Q: What does HSE06@PBE give for Cs2Pt3S2Se2 (Fmm2) (-3% uniaxial strain along [100])?
A: The calculated band gap E_g is 2.43 eV.

Task: estimate the vdW-DF result for Ge5C3 (#38).
Answer: calculated band gap E_g 0.00 eV

Measurements on PbSnS2 (Pnma) find an optical gap of 1.05 eV.
Task: estimate the HSEsol result for PbSnS2 (#74) (remark: doubtful: the step to a band edge, which was taken from another method's bands, may not hold here).
Answer: calculated band gap E_g 0.00 eV

Task: estimate the PBE result for Ti6AlSiC4 (P-6m2) (-2.25% biaxial strain in the (0001) plane).
Answer: calculated band gap E_g 0.00 eV

Q: What does PBE0@PBE give for Pd3Mg2O8 (#186) (shear strain of +2.25% between the [1-100] and [0001] directions)?
A: The calculated band gap E_g is 3.21 eV.

Task: estimate the GW (G0W0 from PBE) result for cubic perovskite CaCsCl3 (#221) (+3% equibiaxial strain in (110), other strain components zero).
Answer: calculated band gap E_g 7.61 eV

Q: What does MS2 give for HfMoCN (#160) (lattice fixed to that of TiHfCN)?
A: The calculated band gap E_g is 0.00 eV.

Task: estimate the LDA result for SnSi7C5Ge3 (#6).
Answer: calculated band gap E_g 0.00 eV

Task: estimate the HSE06@PBE result for ferruccite (NaBF4) (#63) (biaxially strained by +1% in the (100) plane).
Answer: calculated band gap E_g 10.24 eV

Task: estimate the LDA result for Nb5HfN6 (#12) (-1.2% axial strain in the [100] direction).
Answer: calculated band gap E_g 0.00 eV

Q: What does GFN1-xTB (tight binding) give for HfSi5C4Ge2 (#25) (biaxially strained by +1.6% in the (100) plane)?
A: The calculated band gap E_g is 0.00 eV.

Task: estimate the GW (G0W0 from PBE) result for ordered Sn0.5Si0.5O2 (#216).
Answer: calculated band gap E_g 5.77 eV

Task: estimate the WC result for Co5Pd3 (C2/m).
Answer: calculated band gap E_g 0.00 eV

Task: estimate the rSCAN result for Sn6Cu5Pd (#164).
Answer: calculated band gap E_g 0.00 eV

Q: What does PBEsol give for ordered Sn0.625Si0.375 (#160)?
A: The calculated band gap E_g is 0.00 eV.

Q: What does HSE06@PBE give for SnGe3S2Se2 (#6) (biaxially strained by +1.6% in the (001) plane)?
A: The calculated band gap E_g is 1.39 eV.

When unstrained SiO2 (amorphous, fused silica) is measured, the band gap is 9.0 eV (298 K).
Q: What does PBEsol give for high quartz (SiO2) (shear strain of +1.5% between the [11-20] and [1-100] directions)?
A: The calculated band gap E_g is 5.44 eV.

Q: What does HSE06@PBE give for Mg4HfSnSi2N8 (P1)?
A: The calculated band gap E_g is 3.93 eV.

As measured, unstrained Cd2NF (alloy, Fm-3m) has an optical gap of 2.48 eV (298 K, UV-vis diffuse reflectance).
Task: estimate the r²SCAN result for Cd2NF (#166) (+1.5% axial strain in the [0001] direction).
Answer: calculated band gap E_g 0.00 eV

Task: estimate the r²SCAN+D3(BJ) result for ordered In0.25Ga0.75S (#156) (lattice fixed to that of InGa3Se4).
Answer: calculated band gap E_g 1.15 eV

Task: estimate the PBEsol result for ordered AlP0.5As0.5 (#31).
Answer: calculated band gap E_g 1.57 eV

Task: estimate the PBEsol result for FeCoNi2 (I-4m2).
Answer: calculated band gap E_g 0.00 eV

Q: What does HSEsol give for Bi2RuAlO6 (P4/mmm) (at 8 GPa)?
A: The calculated band gap E_g is 0.00 eV.

Q: What does PBE+D3 give for ordered InSe0.5S0.5 (#160) (biaxially strained by +0.75% in the (0001) plane)?
A: The calculated band gap E_g is 0.33 eV.